{"formula": "Ti8C5", "sg": "R-3m", "case": "-1.5% biaxial strain in the (0001) plane", "xc": "PBE", "unit-cell edge length a [angstrom]": 6.042, "c [angstrom]": 14.99, "density [g cm⁻³]": 4.655, "mean nearest-neighbour distance [angstrom]": 2.103, "shortest Ti–neighbor distance in the first coordination shell [angstrom]": 2.094, "maximum distance from Ti to its first-shell neighbors [angstrom]": 2.149, "experimental value": "unstrained Ti8C5 (trigonal ordered, R-3m): a = 6.115, c = 14.9 Å"}
{"formula": "Na5LiS6", "sg": "Amm2", "case": "+0.8% biaxial strain in the (010) plane", "xc": "PBEsol", "unit-cell edge length a [angstrom]": 5.238, "b lattice parameter [angstrom]": 12.88, "c [angstrom]": 7.564, "density [g cm⁻³]": 2.045, "mean nearest-neighbour distance [angstrom]": 2.487, "shortest S–neighbor distance in the first coordination shell [angstrom]": 2.126}
{"formula": "zinc blende iron mononitride", "case": "external pressure of 12 GPa", "xc": "PBE", "remark": "doubtful", "unit-cell edge length a [angstrom]": 4.193, "density [g cm⁻³]": 6.293, "mean nearest-neighbour distance [angstrom]": 1.816, "shortest Fe–neighbor distance in the first coordination shell [angstrom]": 1.816, "maximum distance from Fe to its first-shell neighbors [angstrom]": 1.816, "volume change [%]": -3.966, "experimental value": "FeN (F-43m) at ambient pressure: a = 4.307 Å (diffraction)"}
{"formula": "orthorhombic AlFeHo", "sg": "Amm2", "xc": "PBE", "unit-cell edge length a [angstrom]": 8.672, "b lattice parameter [angstrom]": 5.374, "c [angstrom]": 9.179}
{"formula": "cubic Ba2O6TiZr", "sg": "Fm-3m", "xc": "PBEsol", "unit-cell edge length a [angstrom]": 8.155, "density [g cm⁻³]": 6.243, "mean nearest-neighbour distance [angstrom]": 2.173, "shortest Ti–neighbor distance in the first coordination shell [angstrom]": 1.980, "maximum distance from Ti to its first-shell neighbors [angstrom]": 1.980}
{"formula": "HfTiO4", "sg": "I-4m2", "xc": "PBEsol", "unit-cell edge length a [angstrom]": 3.894, "c [angstrom]": 10.05, "density [g cm⁻³]": 6.327, "mean nearest-neighbour distance [angstrom]": 1.981, "experimental value": "HfTiO4 (Pbcn): density = 7.21 g/cm³"}
{"formula": "hexagonal CoGe3Tb2", "sg": "P6/mmm", "xc": "PBE", "unit-cell edge length a [angstrom]": 8.262, "c [angstrom]": 4.035}
{"formula": "NbWCo6", "sg": "P-6m2", "case": "spins ferromagnetic", "xc": "PBE", "unit-cell edge length a [angstrom]": 5.130, "c [angstrom]": 4.120, "density [g cm⁻³]": 11.15, "mean nearest-neighbour distance [angstrom]": 2.489}